Computed values

- CoHO2 (space group Pnma), no spin: r²SCAN+U cell volume per atom 7.2 Å^3/atom; vs experimental value: CoHO2 (P63/mmc): volume 7.77 Å³/atom (diffraction)
- HLiO (space group P4/nmm): r²SCAN cell volume per atom 8.8 Å^3/atom; vs experimental value: volume 9.08 Å³/atom (diffraction)
- rubidium lead fluoride (RbPbF3) (space group Pnma): GGA-PBE cell volume per atom 21.8 Å^3/atom
- SrSiN2 (space group I-42d): r²SCAN cell volume per atom 13.1 Å^3/atom; vs experimental value: SrSiN2 (P21/c): volume 13.81 Å³/atom (diffraction)